Cd2HgS2Se [Cm, #8] was studied in Stillinger-Weber (force field), where its volume equals 25.9 A^3/atom.
sulfur [P3121, #152] was studied in MACE-MPA-0+D3(BJ) (machine-learned potential) (remark: doubtful: it relaxed to a cell whose proportions differ from the given one's by over 8%), where its volume equals 27.0 A^3/atom. Experimentally, S (Fddd) has a volume of 26.15 Å³/atom (293 K, diffraction).
Within PBE+D3(BJ), HfSeS [P3m1, #156] is found to have a volume of 23.2 A^3/atom.
Within PET-OMat-S+D3(BJ) (machine-learned potential), Ga8TeSSe6 [Cm] is found to have a volume of 24.8 A^3/atom.
Hf2Zr3S10 [C2/m, #12] was studied in r²SCAN+D3(BJ), where its volume equals 22.6 A^3/atom.
Within DFT (PBE), silica [I-4, #82] is found to have a volume of 16.6 A^3/atom. Experimentally, SiO2 (P3221) has a volume of 12.56 Å³/atom (diffraction).
Within rigid-ion Morse (force field), Al4GeO8 [C2/m, #12] is found to have a volume of 9.6 A^3/atom.
Within PET-OMat-S (machine-learned potential), RuNiSi2 [P21] is found to have a volume of 12.3 A^3/atom.
Within DFT (PBEsol), Cd3AuP6 [P-1, #2] is found to have a volume of 20.2 A^3/atom.
Within PET-OMAD-S (machine-learned potential), Ca3Pb [Pm-3m, #221] is found to have a volume of 31.2 A^3/atom.
Li2HfF6 [P-31m] was studied in PET-MAD-S 1.6 (machine-learned potential), where its volume equals 10.9 A^3/atom. Measurements on it find a volume of 11.06 Å³/atom (293 K, diffraction).
hexagonal barium vanadium sulfide was studied in SevenNet-0 (machine-learned potential), where its volume equals 22.5 A^3/atom. Experiment gives it a volume of 21.97 Å³/atom (diffraction).
KAlGeO4 [P63] was studied in MACE-MPA-0 (machine-learned potential), where its volume equals 16.1 A^3/atom.
Within DFT (PBEsol), CaSiGe [R3m, #160] is found to have a volume of 22.8 A^3/atom.
In2Al5AsP6 [Cm, #8] was studied in DFT (r2SCAN), where its volume equals 22.2 A^3/atom.
AlBN2 [P-4m2, #115] was studied in rSCAN, where its volume equals 8.0 A^3/atom.